DFT results

At the r²SCAN level, Er2Ni3B6 in Cmmm shows a cell volume per atom of 10.2 Å3/atom. As measured, Er2Ni3B6 (Cmmm) has a volume of 10.46 Å³/atom (diffraction).
According to HSE06, In2Ge2O7 in C2/m has a cell volume per atom of 13.0 Å3/atom.
At the Boltzmann equation in r2SCAN level, CsK(ClO4)2 in R-3m shows a mean relative phonon linewidth at 300 K (BTE, r2SCAN) of 55.70 %.
At the HSE06, on the structure from r2SCAN+U level, Zr15VO32 in P1 shows a clamped-ion dielectric permittivity ε(∞) of 4.58.
According to Boltzmann equation in r2SCAN, with Mg's mass set to 65.4, Mg3MoN4 in Pmn21 (temperature: 300, grain: 20, mass of: Mg, mass: 65.4) has an average lattice thermal conductivity at 300 K (BTE, r2SCAN) with the atomic mass of one element changed of 31.67 W/(m K), a lattice thermal conductivity along the most conductive direction at 300 K (BTE, r2SCAN, atomic mass of one element changed) of 33.74 W/(m K), a smallest principal component of the lattice thermal conductivity tensor at 300 K from the Boltzmann transport equation with r²SCAN and a modified mass for one element of 28.51 W/(m K), a lattice thermal conductivity anisotropy κ_max/κ_min at 300 K with one element's mass changed (BTE, r2SCAN) of 1.18, an isotopically pure average lattice thermal conductivity at 300 K (r2SCAN, BTE, one element's mass changed) of 34.87 W/(m K) and an average frequency-normalised phonon broadening at 300 K from Boltzmann transport in r2SCAN with a modified mass for one element of 1.10 %.
At the r2SCAN, for the best-conducting or the mean polarisation level, Y3Pt4Ge6 in P21/m (remark: above a zero of ε1 at 1.51 eV that is too damped to count) shows a lowest plasmon energy ħω_p (highest-conductivity or averaged polarization) of 16.73 eV.
According to r²SCAN, LiTi3O6(023) in C2/c has a surface formation energy of 0.98 J/m2.
According to r2SCAN's bands fitted to HSE06's (with spin-orbit coupling), ZnGaPS in R3m (temperature: 600, bands: hse06, carriers: electrons, doping: 19) has a HSE06+SOC band gap of the bands used of 2.75 eV.